First-principles data

Ti2SnO6 [C2, monoclinic]; PBE0; theoretical band gap E_g: 6.1 eV
AuBr [P42/ncm]; r²SCAN+D3(BJ); volume per atom: 27 Å³ per atom; vs lab value: volume 28.02 Å³/atom (diffraction)
Cu4AlGa3O8 [P-3m1]; GGA-PBE; E_f: -1.5 eV atom⁻¹
tantalum(V) nitride [Cmcm, orthorhombic], (001) plane strained biaxially by +0.8%; PET-OMat-S (machine-learned potential); volume per atom: 13 Å³ per atom; vs lab value: unstrained Ta3N5 (Cmcm): volume 12.73 Å³/atom (diffraction)
WMoS4, sheet; r²SCAN; unit-cell edge length a: 3.184 angstrom; lattice parameter b: 5.515 angstrom; mean nearest-neighbour distance: 2.405 angstrom; thickness d from the bottommost to the topmost atom: 3.113 angstrom; shortest center-to-vertex distance in the S coordination polyhedron: 2.402 angstrom; longest S–neighbour distance in the first coordination sphere: 2.414 angstrom
ErSmMn12As7 [P-6, hexagonal]; GGA-PBE; E_f: -0.4 eV atom⁻¹
ordered MgGe0.5Si0.5O3 [R3, rhombohedral]; GGA-PBE; CBM effective mass: 0.39 m_e
BaHg2CTe [P3m1, trigonal]; PET-MAD-S 1.6 (machine-learned potential) (remark: without LO-TO splitting); highest phonon wavenumber at q = 0 (without LO–TO splitting): 408 cm⁻¹
YSc2Al2N5 [R3m, rhombohedral], (10-10) plane strained biaxially by +0.75%; GGA-PBE; theoretical lowest direct bandgap: 1.100 eV
NbW2MoSe8 [P-6m2, hexagonal], -4.5% biaxial strain parallel to (0001), zero out-of-plane strain; PW91; theoretical band gap E_g: 0.0 eV
ordered SnS0.25Se0.25Te0.5 [P2/m, monoclinic]; GGA-PBE; bulk modulus B_0: 46 GPa
ZrVC2 [P4/mmm]; GGA-PBE; N(E_F): 0.512 states/eV per atom; mean Fermi speed: 3.836 10⁵ m/s